Simulation summary

At the r²SCAN level, AlH3 [R-3c] (-1.6% biaxial strain in the (0001) plane) (remark: doubtful) shows a hole effective mass m$_{h}$* harmonically averaged over directions of 1.732 m0.
According to optB88-vdW, FePtNi$_{6}$ [P4/mmm] has a magnetization M of 0.85 μB per atom.
At the GGA-PBE level, ZnSiN2 [P-6m2] shows a N(E) within ~0.2 eV of E$_{F}$ of 0.383 states/eV per atom.
At the SevenNet-l3i5 (machine-learned potential) level, PdNi$_{2}$ [P-3m1] shows an E$_{f}$ of 0.06 eV per atom.
At the PBE0@PBE level, GeSiO$_{4}$ [Cmmm] (+1.5% equibiaxial strain in (001), other strain components zero) shows a calculated minimum vertical band gap of 4.937 eV.
According to GGA-PBE, HfZr$_{2}$TiN$_{4}$ [P4mm] has a N(E) within ~0.2 eV of E$_{F}$ of 0.379 states/eV per atom.
At the GGA-PBEsol level, In$_{2}$YAl$_{3}$N$_{6}$ [Cm] (+1% equibiaxial strain in (001), other strain components zero) shows an electron band mass of 0.20 m0.
At the GGA-PBE level, PbSi5Ge6 [P3m1] (-1% uniaxial strain along [0001]) shows a lattice constant a of 4.042 Å, a length of lattice vector c of 19.93 Å, a D$_{calc}$ of 4.615 g/cm³, a mean nearest-neighbor separation of 2.441 Å, a shortest bond length from Ge to its first coordination sphere of 2.393 Å and a longest Ge–X distance (X = first-shell neighbor) of 2.760 Å.
At the GGA-PBE level, NbMo [Pm-3m] shows a N(E) within ~0.2 eV of E$_{F}$ of 0.586 states/eV per atom, a mean Fermi speed of 8.382 10⁵ m/s, a Hill-averaged shear modulus G$_{H}$ of 80.83 GPa, an E$_{VRH}$ of 215.7 GPa, an elastic stiffness constant C$_{11}$ of 378.9 GPa and an elastic stiffness constant C$_{12}$ of 136.3 GPa.
As measured, FeCr2O4 (Fd-3m) has a saturation moment per atom of 0.11 μB (spinel). At the AM05 level, spinel iron chromite shows a magnetization M of 0.28 μB per atom.
According to GGA-PBEsol, Mn3Ni3SbP2 [P-6] has a magnetization M of 0.80 μB per atom.
According to PBE+D3(BJ), WAsI [P-6m2] (under 3 GPa) has a volume per atom of 20.0 Å³ per atom.
At the r²SCAN level, a 2D sheet of In$_{6}$Se$_{5}$S shows an electron band mass of 0.21 m0.
At the GW (G0W0 from PBE) level, ScInN2 [R-3m] (at 6 GPa) shows a calculated minimum vertical band gap of 3.331 eV.
At the GGA-PBEsol level, AlW$_{3}$ [Fm-3m] shows a lattice constant a of 6.265 Å, a D$_{calc}$ of 15.63 g/cm³ and a mean nearest-neighbor separation of 2.713 Å.
According to PBE+D3(BJ), FeNbSe$_{4}$ [Cm] (under biaxial strain of -0.5% in the (100) plane) has a volume per atom of 19.5 Å³ per atom.
At the GGA-PBEsol level, rubidium graphite [P6/mmm] (under biaxial strain of -2% in the (0001) plane) shows a N(E) within ~0.2 eV of E$_{F}$ of 0.231 states/eV per atom and a direction-averaged in-plane stress σ$_{ip}$ (positive for tension) of -14.58 GPa.
At the PBE+SOC level, Sn$_{2}$GeC [P3m1] shows a volume per atom of 23.4 Å³ per atom.
At the MACE-MPA-0 (machine-learned potential) level, ZnSc$_{2}$TiO$_{6}$ [R3] shows an E$_{f}$ of -3.10 eV per atom.
According to GGA-PBE, δ-TiH2 [Fm-3m] (-2.25% biaxial strain in the (110) plane) has a N(E) within ~0.2 eV of E$_{F}$ of 0.447 states/eV per atom, a strain energy of 0.011 meV per atom and a direction-averaged in-plane stress σ$_{ip}$ (positive for tension) of -2.028 GPa.
According to PET-OMat-S (machine-learned potential), MoAl2 [P4/mmm] (-1.5% biaxial strain in the (001) plane) has a frequency of the lowest Γ-point optical mode (negative values denote imaginary frequencies) of 156.8 cm⁻¹.
According to GGA-PBE, NaFe$_{3}$Si$_{2}$ [Imma] has a volume per atom of 14.1 Å³ per atom.
According to B3LYP, Al$_{3}$PAs$_{2}$ [Imm2] (under 3 GPa) has a calculated band gap of 2.90 eV.
At the GGA-PBE level, NbOsO$_{4}$ [Cmmm] shows a N(E) within ~0.2 eV of E$_{F}$ of 0.497 states/eV per atom, a Hill-averaged shear modulus G$_{H}$ of 99.27 GPa, an E$_{VRH}$ of 263.0 GPa, a VRH Poisson's ratio of 0.325, a v$_{L}$ (polycrystal) of 6.750 km/s and a transverse elastic wave velocity in the polycrystal of 3.439 km/s.
According to rVV10, W$_{2}$Se$_{3}$Te [C2/m] has a calculated minimum vertical band gap of 1.129 eV.
Experimentally, HfO2 (monoclinic, P21/c) has a smallest direct gap of 5.61 eV (powder, 300 K, diffuse reflectance). At the PBE0@PBE level, HfO2 [P42/nmc] shows a calculated minimum vertical band gap of 7.329 eV.
At the EAM (force field) level, WMo$_{3}$ [R-3m] (uniaxial strain ∥ [1-100]: -1.2%) shows a volume per atom of 15.7 Å³ per atom.
In the lab, unstrained NaBr (Fm-3m) shows a volume of 26.65 Å³/atom (305 K, diffraction). According to CHGNet 0.3.0 (machine-learned potential), NaCl-type sodium bromide (under biaxial strain of -3.6% in the (001) plane) has a volume per atom of 26.5 Å³ per atom.
At the GGA-PBE level, Sc$_{2}$InGaO$_{6}$ [Cm] shows a calculated minimum vertical band gap of 3.174 eV.
At the revTPSS level, skutterudite iridium triantimonide shows a calculated band gap of 0.23 eV.
At the r²SCAN level, Si$_{2}$VMo$_{2}$N$_{5}$ [R3m] shows a N(E) within ~0.2 eV of E$_{F}$ of 0.408 states/eV per atom.
According to revPBE, Al2Cu [P-3m1] (remark: without LO-TO splitting) has an ω$_{max}$(Γ) of 345 cm⁻¹.